DFT results

With HSE, we obtain for the (11-20) surface of YScAl2N4 (R3m) (7.8 Å film) a theoretical smallest direct gap of 2.126 eV. Calculations on SnGeS2Se2 (P2_1/m) with HISS yield a theoretical smallest direct gap of 1.339 eV and a hole mass (harmonic mean over directions) of 0.560 m_e. With HISS, we obtain for the (100) surface of RuNbO4 (P-42_1m) (9.6 Å film) (remark: doubtful) a theoretical smallest direct gap of 0.834 eV. As measured, bulk PbS0.5Se0.5 (alloy, Fm-3m) has a band gap of 0.33 eV (300 K). With HSE, we obtain for the (110) surface of Pb2SSe (I41/amd) (8.5 Å film) a theoretical smallest direct gap of 1.913 eV. Calculations on the (100) surface of KAg2VO4 (I-42m) (5.8 Å film) with r²SCAN yield a theoretical smallest direct gap of 1.442 eV. With HSE, we obtain for the (010) surface of Ti3Pt2NiSi3 (Imm2) (12.2 Å film) a theoretical smallest direct gap of 0.687 eV. With HSE, we obtain for the (11-20) surface of MgZnS2 (P3m1) (9.7 Å film) a theoretical smallest direct gap of 4.034 eV. With HISS, we obtain for the (100) surface of In2Ga2BAs5 (I-4m2) (4.0 Å film) a theoretical smallest direct gap of 1.470 eV.